Simulation summary

compound & symmetry & case & theory & remark & result & experiment \\
\hline
CaPt2GaPb & P4/nmm & -1.6% biaxial strain in the (001) plane & r²SCAN & doubtful & E(ε) − E(0) 2.269 meV per atom & - \\
ZrPdAuIn & F-43m & - & PBEsol & without LO-TO splitting & highest Γ-point phonon frequency 156 cm-1 & - \\
VNi7 & Fm-3m & +3% biaxial strain in the (001) plane & MEAM (force field) & - & V/N 11.9 Å³ per atom & - \\
Zr$_{2}$VS$_{4}$Se$_{2}$ & P3m1 & - & rev-vdW-DF2 & - & DOS near E$_{F}$ (about ±0.2 eV) 0.355 states/eV per atom; degree of spin polarisation around E$_{F}$ -14.11 %; maximum spin magnetic moment on a single atom 0.974 μ_B & - \\
Sr$_{2}$NiTeO$_{6}$ & I4/m & - & r²SCAN & not the ground state & E$_{form}$ -2.19 eV per atom & - \\
CaPdSi2Ge & I4mm & - & r2SCAN+rVV10+SOC & - & V/N 18.2 Å³ per atom & - \\
MgZnSi & P6$_{3}$/mmc & - & PET-OMat-S (machine-learned potential) & - & lowest optical phonon frequency at Γ (imaginary shown as negative) -97.79 cm-1 & - \\
Fe$_{2}$CoGe & F-43m & +2% uniaxial strain along [001] & r²SCAN & - & V/N 11.6 Å³ per atom & - \\
Ti$_{7}$Cr & I4/mmm & - & MACE-MPA-0 (machine-learned potential) & - & E$_{form}$ 0.08 eV per atom & - \\
Bi$_{2}$Pb$_{2}$O$_{7}$ & Fd-3m & - & mBJ & - & electron effective mass 3.89 m0 & - \\
Na$_{2}$PdBr$_{6}$ & R-3 & on the lattice of Na2PdCl6 & PET-MAD-S 1.6+D3(BJ) (machine-learned potential) & - & elastic stiffness constant C$_{44}$ 24.96 GPa; Poisson's ratio (Hill) 0.358 & - \\
Mg$_{3}$Cu$_{2}$Zn$_{2}$P$_{4}$ & P-3m1 & -2.4% uniaxial strain along [11-20] & r²SCAN & - & a-axis lattice constant 3.922 Å; unit cell dimension c 13.53 Å; volumetric mass density 4.267 g/cm³; average nearest-neighbour interatomic distance 2.431 Å; shortest Zn–neighbor distance in the first coordination shell 2.377 Å; longest Zn–X distance (X = first-shell neighbor) 2.856 Å & - \\
MgLi$_{2}$SiS$_{4}$ & I-42m & - & PBEsol & - & polycrystalline shear wave velocity 3.011 km/s; Debye characteristic temperature from elastic data 371.7 K & - \\
Rb$_{3}$CrO$_{8}$ & I-42m & - & SevenNet-0+D3(BJ) (machine-learned potential) & - & elastic stiffness constant C$_{44}$ 7.25 GPa; Poisson's ratio (Hill) 0.345; polycrystalline longitudinal elastic wave velocity v$_{l}$ 3.319 km/s; polycrystalline shear wave velocity 1.613 km/s; Debye characteristic temperature from elastic data 214.7 K & - \\
Mg$_{4}$NiPtS$_{8}$ & C2/m & -1.6% uniaxial strain along [100] & HSE06 & - & calculated energy band gap 0.00 eV & - \\
VTe2 & P63mc & - & PBEsol+DMFT & - & max. long-lived d moment (PM state) 0.923 μ_B; largest equal-time local magnetic moment of any d shell 2.108 μ_B; ratio of the quasiparticle effective mass to the band mass 1.889 & - \\
C$_{12}$H$_{6}$N$_{2}$O$_{2}$S & P2$_{1}$/c & at 4 GPa & HSE06+D3 & - & calculated minimum direct band gap 3.036 eV; hole conductivity effective mass (directional harmonic mean) 1.773 m0 & - \\
ZnCdVN$_{3}$ & Cm & on the lattice of ZnCdTaN3 & PBEsol & - & calculated energy band gap 1.20 eV & - \\
P$_{4}$Te$_{3}$ & R-3m & - & r2SCAN+rVV10 & - & DOS near E$_{F}$ (about ±0.2 eV) 0.150 states/eV per atom & - \\
BaLa$_{2}$Nb$_{2}$O$_{9}$ & I4/mmm & - & r2SCAN+D3(BJ) & - & electron effective mass 0.46 m0 & - \\
Ti$_{4}$Mn$_{2}$Rh$_{4}$Au$_{2}$Al$_{3}$Ga & Fmm2 & +1.5% uniaxial strain along [010] & r²SCAN & - & V/N 14.2 Å³ per atom & - \\
LaLuNi$_{4}$Ga$_{2}$ & P-6m2 & - & WC & - & DOS near E$_{F}$ (about ±0.2 eV) 0.578 states/eV per atom & - \\
PdGe & Cmcm & on the lattice of PdSb & PET-MAD-S 1.6 (machine-learned potential) & - & G$_{Hill}$ 23.49 GPa; Hill-averaged Young's modulus 59.68 GPa; Poisson's ratio (Hill) 0.270; polycrystalline longitudinal elastic wave velocity v$_{l}$ 3.232 km/s; polycrystalline shear wave velocity 1.814 km/s; Debye characteristic temperature from elastic data 218.4 K & unstrained PdGe (orthorhombic MnP-type, Pnma): Debye temperature 299 K (ceramic, calorimetric, low-temperature specific heat fit below 6 K) \\
hexagonal TeSb$_{2}$ & P-3m1 & at 1 GPa & r2SCAN+D3(BJ) & - & DOS near E$_{F}$ (about ±0.2 eV) 0.074 states/eV per atom & - \\